AuSrAs in #187 / optB88-vdW / theoretical E_gap: 0.00 eV
MgSiN2 (magnesium silicon nitride) in #160, keeping the MgGeN2 lattice / HSE06 hybrid DFT / theoretical smallest valence-to-conduction band gap at the same k-point: 2.325 eV [measured: MgSiN2 (Pna21): smallest direct gap 6.35 eV (film, optical transmittance)]
In4GaPSb4 in R3m / DFT (PBEsol) (remark: without LO-TO splitting) / top zone-centre optical mode: 294 1/cm
Li2KSeCl in #107 / HSE06+BSE / exciton binding energy (lowest direct state): 0.699 eV / first bright exciton energy E_X: 3.134 eV / refractive index at λ = 589 nm from the Bethe–Salpeter equation: 2.028
MgAl2O4 (magnesium aluminate) in #160 / r2SCAN meta-GGA (remark: without LO-TO splitting) / top zone-centre optical mode: 784 1/cm [measured: MgAl2O4 (cubic spinel, Fd-3m): highest zone-centre phonon 768 cm⁻¹ (single crystal, confocal Raman)]
Sc2Zr4C3 in #12 / HSE06 hybrid DFT (remark: without LO-TO splitting) / top zone-centre optical mode: 587 1/cm
GaIn3Ca2Te8 in #6, biaxially strained by +2.4% in the (010) plane / HSE06 hybrid DFT / theoretical smallest valence-to-conduction band gap at the same k-point: 1.752 eV / ΔE vs. the undeformed cell: 7.112 meV per atom / mean in-plane stress σ_∥ (positive = tensile): 1.331 GPa
SnCuAg2S4 in #82 / HSE06 hybrid DFT / theoretical E_gap: 0.00 eV
AlGaScN3 in #107, ε_[001] = +0.8%, uniaxial / DFT (PBEsol) / theoretical smallest valence-to-conduction band gap at the same k-point: 0.743 eV
InMgP in #156 / PET-OMat-S (machine-learned potential) / C44: 11.84 GPa / ν (Hill average): 0.318 / v_L (polycrystal): 3.799 km s⁻¹ / speed of sound (shear waves, polycrystal): 1.962 km s⁻¹ / elastic Debye temperature θ_D: 229.1 K
TaNbMo2 in F-43m / rMS-RPBEl / electronic density of states near the Fermi level (within about 0.2 eV): 0.697 states/eV per atom / mean Fermi speed: 6.820 10⁵ m/s / relative energy vs. the P4/mmm polymorph: 70.83 meV per atom
Ta2MoCo in P4/mmm / DFT (PBEsol) / electronic density of states near the Fermi level (within about 0.2 eV): 0.785 states/eV per atom / mean Fermi speed: 3.373 10⁵ m/s
CaNi2PdZn2 in P-3m1 / HSE06 hybrid DFT / lowest optical phonon frequency at Γ (imaginary shown as negative): 96.45 1/cm
TiHf3C2N2 in #187 / SevenNet-l3i5 (machine-learned potential) / E_f: -1.21 eV atom⁻¹
AuAg2Pt3Ca3Sr3 in #5 / r2SCAN meta-GGA (remark: without LO-TO splitting) / top zone-centre optical mode: 183 1/cm
RhPdYGe2 in #119 / HSE06 hybrid DFT / volume per atom: 17.6 Å^3/atom
In4Pb3GeTe4 in Cm / rVV10 / E_f: -0.07 eV atom⁻¹
CdSnSe2 in #59 / r2SCAN+rVV10 (remark: doubtful) / k at 589 nm: 2.052
Zn2Cd4S3Se3 in #156 / MGGAC / m_e*: 0.18 m0
GaAlNb3Ta5Ge2 in #1 / DFT (PBEsol) / volume per atom: 16.6 Å^3/atom
GaZr3N in #63 / r2SCAN+D3(BJ)-ATM / E_f: -1.22 eV atom⁻¹
Al2PtNi in #123 / r2SCAN meta-GGA / lowest optical phonon frequency at Γ (imaginary shown as negative): 108.4 1/cm
NiCo2Ge2 in P3m1 / LDA (VWN) / theoretical E_gap: 0.00 eV
AlInNi2Pt2Ti2 in #115, ε_[001] = -0.5%, uniaxial / r2SCAN meta-GGA / lowest optical phonon frequency at Γ (imaginary shown as negative): 60.12 1/cm
AlZrSc in #129 / optB86b-vdW / volume per atom: 20.6 Å^3/atom
Zn2TiSnO6 in R3 / r2SCAN+rVV10 / volume per atom: 10.8 Å^3/atom
Sr3CaS4 in #123, biaxially strained by -1.5% in the (100) plane / r2SCAN meta-GGA / theoretical E_gap: 2.78 eV
Sr2ScSbO6 in I4/m / r2SCAN+D3(BJ) / lowest optical phonon frequency at Γ (imaginary shown as negative): -44.44 1/cm / mean electronic dielectric constant ε_∞: 3.889 / directionally averaged long-wavelength refractive index: 1.972 / birefringence n_∥ − n_⊥ relative to the optic axis: 0.021
Au2RbPSe4 in #23, P = 1.5 GPa / DFT (PBEsol) / lowest optical phonon frequency at Γ (imaginary shown as negative): 10.64 1/cm
ZnBr2 (zinc bromide) in #137 / PET-OMAD-S+D3(BJ) (machine-learned potential) / volume per atom: 26.4 Å^3/atom [measured: ZnBr2 (I41/acd): volume 29.42 Å³/atom (diffraction)]
Zn4AgPtLa2 in #38 / HSE12 / electronic density of states near the Fermi level (within about 0.2 eV): 0.382 states/eV per atom
NiLa in #63 / DFT (PBEsol) / crystal density: 7.574 g/cc / mean distance to the closest neighbouring atom: 2.801 angstrom / a-axis lattice constant: 3.787 angstrom / cell length b: 10.68 angstrom / unit cell dimension c: 4.284 angstrom / average distance from the La site to its 7 nearest neighbors: 2.955 angstrom [measured: a = 3.907, b = 10.81, c = 4.396 Å (on the paper's own axes)]